DFT results

formula; symmetry; measured; theory; remark; result
CsBi₂ClF₆; Amm2, no. 38; -; r2SCAN+rVV10; -; "crystal density 6.40 g/cm^3; E_coh per atom 3.81 eV per atom"
Ca₂MgNi₃N₃; P4₂/mmc, no. 131; -; r2SCAN meta-GGA; the magnetic order is undecided; net magnetic moment μ 0.21 μ_B/atom
NaI; Fm3̄m, no. 225; bulk modulus 14.87 GPa (298 K, isothermal); r2SCAN+rVV10; -; K_0 19 GPa
CaGeI₄; P2₁/m, no. 11; -; r2SCAN meta-GGA; -; electron effective mass 0.76 m_0
Mn₃GaH; P4mm, no. 99; -; r2SCAN, from the Fermi surface; -; directionally averaged Drude plasma energy 2.24 eV
ordered Na₀.₅Li₀.₅BeF₃; Pbca, no. 61; -; r2SCAN meta-GGA; -; atomic volume 9.9 Å^3/atom
KSn₂S₄; R3̄m, no. 166; -; r2SCAN+rVV10; -; atomic volume 26.9 Å^3/atom
BiSCl; Pnma, no. 62; volume 25.79 Å³/atom (diffraction); optB86b-vdW; -; atomic volume 26.8 Å^3/atom
NaTaO₃; R3̄, no. 148; NaTaO3 (Pnma): density 7.127 g/cm³ (single crystal); r2SCAN meta-GGA; -; "crystal density 6.53 g/cm^3; energy above the lowest-energy combination of other phases 28 meV per atom; E_coh per atom 6.38 eV per atom"
Rb₂GeI₂Br₂; Fmm2, no. 42; -; HSE06 hybrid DFT; -; theoretical minimum vertical gap between the valence and conduction bands 1.73 eV
Cs₂InCl₄; C2/m, no. 12; -; DD-r2SCANH with spin-orbit coupling; -; theoretical E_g 3.09 eV
Li₃Ge; P6₃/mmc, no. 194; -; r2SCAN, for the best-conducting or the mean polarisation; above a zero of ε1 at 2.19 eV that is too damped to count; energy of the first plasmon for the polarisation of highest conductivity or averaged over polarisations 4.50 eV
NO₂; P6₃mc, no. 186; -; r2SCAN+D4; -; theoretical minimum vertical gap between the valence and conduction bands 1.54 eV
SrSeO₃; P2₁/m, no. 11; -; r2SCAN, of the electrons alone, at long wavelengths; -; "birefringence 0.124; refraction index 1.815"
BiB₃O₆; P2/c, no. 13; BiB3O6 (C2): refractive index 1.7854 (single crystal, middle principal value); r2SCAN, of the electrons alone, at long wavelengths; -; "refraction index 1.842; birefringence 0.271"
CsAu₃Zn₄; P4/mmm, no. 123; -; r2SCAN meta-GGA; -; "crystal density 8.57 g/cm^3; E_coh per atom 2.28 eV per atom; DOS at the Fermi level 0.326 per eV per atom"